{"compound": "Ga3Pt2", "space_group": "P-3m1", "method": "rev-vdW-DF2", "formation enthalpy [eV per atom]": -0.56}
{"compound": "B2O7Si2", "space_group": "P1", "method": "r2SCAN+rVV10", "formation enthalpy [eV per atom]": -2.79}
{"compound": "AgAlLi2", "space_group": "Fm-3m", "method": "r²SCAN", "formation enthalpy [eV per atom]": -0.12}
{"compound": "As2HfLi2", "space_group": "P-3m1", "method": "r²SCAN", "formation enthalpy [eV per atom]": -0.99}
{"compound": "F3LiTeTh", "space_group": "P-6m2", "method": "r²SCAN", "formation enthalpy [eV per atom]": -3.09}
{"compound": "LiScSeTe", "space_group": "P3m1", "method": "r2SCAN+rVV10", "formation enthalpy [eV per atom]": -1.55}
{"compound": "H4K2Mg", "space_group": "I4/mmm", "method": "r²SCAN", "formation enthalpy [eV per atom]": -0.35}
{"compound": "LaYCF", "space_group": "R3m", "method": "r²SCAN", "formation enthalpy [eV per atom]": -1.70}
{"compound": "C15 HfZn2", "method": "PBEsol", "formation enthalpy [eV per atom]": -0.24}
{"compound": "hexagonal GaTe", "space_group": "P63/mmc", "method": "r2SCAN+rVV10", "formation enthalpy [eV per atom]": -0.41, "experiment": "GaTe (C2/m): formation enthalpy -78 kJ/mol (298 K, calorimetry)"}
{"compound": "Co2AlB2", "space_group": "Cmmm", "method": "PBEsol", "formation enthalpy [eV per atom]": -0.40}
{"compound": "KLi2Sb", "space_group": "Pmmn", "method": "r2SCAN+rVV10", "formation enthalpy [eV per atom]": -0.69}
{"compound": "Ir6Sb4Sr", "space_group": "P-6m2", "method": "r²SCAN", "formation enthalpy [eV per atom]": -0.20}
{"compound": "BrGaP", "space_group": "P-3m1", "method": "r2SCAN+rVV10", "formation enthalpy [eV per atom]": -0.61}
{"compound": "SrRhSi", "space_group": "Pnma", "method": "r²SCAN", "formation enthalpy [eV per atom]": -0.65}
{"compound": "CsCl-type PdZr", "system": "ISPIN = 1", "method": "r²SCAN", "formation enthalpy [eV per atom]": -0.58, "experiment": "PdZr (Cm): formation enthalpy -122.6 kJ/mol (high-temperature mixing calorimetry at 1400 K)"}
{"compound": "orthorhombic AsH2KO4", "method": "r²SCAN", "formation enthalpy [eV per atom]": -1.47, "experiment": "AsH2KO4 (I-42d): formation enthalpy -1186.2 kJ/mol (298 K)"}
{"compound": "ThPtGe", "space_group": "P-6m2", "method": "PBEsol", "formation enthalpy [eV per atom]": -1.10}
{"compound": "InS", "space_group": "Pbca", "method": "r²SCAN", "formation enthalpy [eV per atom]": -0.70, "experiment": "InS (Pnnm): formation enthalpy -0.7157 eV/atom (298.15 K)"}
{"compound": "LaNi3H6", "space_group": "R-3m", "method": "r²SCAN", "formation enthalpy [eV per atom]": -0.19}
{"compound": "ErO6Sc3", "space_group": "I212121", "method": "r²SCAN", "formation enthalpy [eV per atom]": -3.88}
{"compound": "CGe2Nb2Th", "space_group": "P4/mmm", "method": "r2SCAN+rVV10", "formation enthalpy [eV per atom]": -0.64}
{"compound": "ClFPb", "space_group": "P-6m2", "method": "r²SCAN", "formation enthalpy [eV per atom]": -1.94, "experiment": "ClFPb (P4/nmm): formation enthalpy -534.7 kJ/mol, or -1.847 eV/atom (298 K)"}
{"compound": "Li2CaTiO4", "space_group": "I-42m", "method": "r²SCAN", "formation enthalpy [eV per atom]": -2.92}
{"compound": "CsCuHgTe2", "space_group": "I-4m2", "method": "r²SCAN", "formation enthalpy [eV per atom]": -0.48}
{"compound": "BaCa2Si", "space_group": "I4/mcm", "method": "r²SCAN", "formation enthalpy [eV per atom]": -0.22}
{"compound": "O3PbTi", "space_group": "R3m", "method": "r²SCAN", "formation enthalpy [eV per atom]": -2.53, "experiment": "O3PbTi (P4mm): formation enthalpy -1195 kJ/mol, or -2.4765 eV/atom (298 K)"}
{"compound": "BrF2Rb3", "space_group": "P-3m1", "method": "r²SCAN", "formation enthalpy [eV per atom]": -2.53}
{"compound": "BrOSb", "space_group": "C2/m", "method": "r2SCAN+D4", "formation enthalpy [eV per atom]": -1.12}
{"compound": "HLiO3PTl", "space_group": "C2", "method": "r2SCAN+rVV10", "formation enthalpy [eV per atom]": -1.81}
{"compound": "Li2Na2SSe", "space_group": "P-6m2", "method": "r2SCAN+rVV10", "formation enthalpy [eV per atom]": -1.32}
{"compound": "CsTe2Y3Zn4", "space_group": "R-3m", "method": "r²SCAN", "formation enthalpy [eV per atom]": -0.90}